DFT results

According to DFT (LDA), In₄TeSeS₂ (P3m1, No. 156) (remark: without LO-TO splitting) has a highest-frequency Γ mode without LO–TO splitting of 266 cm-1.
At the DFT (LDA) level, AuBiH4 (Cmmm) shows a density of states N(E) averaged over approximately EF ± 0.2 eV of 0.242 states/eV per atom.
At the GW (G0W0@LDA) level, WZ AlAs shows a calculated lowest direct bandgap of 2.185 eV. When AlAs (zincblende, F-43m) is measured, the smallest direct gap is 3.02 eV (300 K).
According to SevenNet-l3i5 (machine-learned potential), Ni₃PtGe₂Si₂ (P4mm, No. 99) ((001) plane strained biaxially by -1%) has a strain-induced change in total energy of 1.298 meV atom⁻¹ and a direction-averaged in-plane stress σip (positive for tension) of -1.564 GPa.
According to MACE-MPA-0 (machine-learned potential), FeCo4 (I4/mmm) (+2% uniaxial strain along [100]) has a strain-induced change in total energy of 1.702 meV atom⁻¹ and a uniaxial stress (+ tensile, − compressive) of 2.365 GPa.
According to DFT-HSE06, Zn₂NCl (P3m1, No. 156) has a calculated lowest direct bandgap of 1.126 eV. In experiments on Zn2NCl (Pna21), the band gap is 3.21 eV.
According to HSE06@PBE, Al₃InN₄ (Cm, No. 8) (uniaxial strain ∥ [010]: +3%) has a calculated lowest direct bandgap of 3.515 eV.
At the DFT-PBEsol level, TiZrHf₂O₈ (Cm, No. 8) shows an average volume per atom of 13.3 Å³/atom.